Formula; Space group; System; Method; Remark; Result; measured
Zr3Ti6SbO20; No. 3; -; r²SCAN; -; volume 10.8 Å³ per atom; -
Hf2Zr7TlC8Sb; No. 160; -; r²SCAN; -; net magnetic moment 0.00 μB per atom; -
KLi2Ba2H5Cl2; No. 139; -; r2SCAN+U ΔSCF, scaled to measurement; -; estimated energy of Ce³⁺'s lowest 4f-5d absorption 3.28 eV; -
CrV2Te3; P6322; -; r2SCAN+rVV10; -; volume 22.8 Å³ per atom; -
CsAgTe; No. 148; (12-32) surface; r2SCAN+rVV10; perhaps lowered by a distortion; surface energy 0.30 J/m²; -
WRe2C2; P63/mmc; rich: C; r²SCAN; -; "surface energy of the lowest termination of the easiest face at the C-rich limit 3.75 J/m²; work function of the lowest termination of the easiest face at the C-rich limit 5.11 eV"; -
orthorhombic MgSiN2; -; -; r²SCAN; -; bulk modulus 186 GPa; bulk modulus = 184 GPa (powder)
CaSn2O5; No. 63; (110) surface; r²SCAN; -; surface energy 0.75 J/m²; -
BeAlCrO4; No. 91; -; HSE; -; calculated least direct gap 5.68 eV; -
PbBe4TiO7; No. 186; neutral oxygen vacancy; r²SCAN; -; change of the net moment by a vacancy 0.00 μB; -
FeB2; No. 62; -; r²SCAN; -; "density 6.06 g/cm³; cohesive energy 5.82 eV/atom"; -
Lu15In4HfN20; R3m; compare: mixture; RPBE; -; "volume in RPBE 13.62 Å³ per atom; formation energy in RPBE -1.164 eV per atom"; -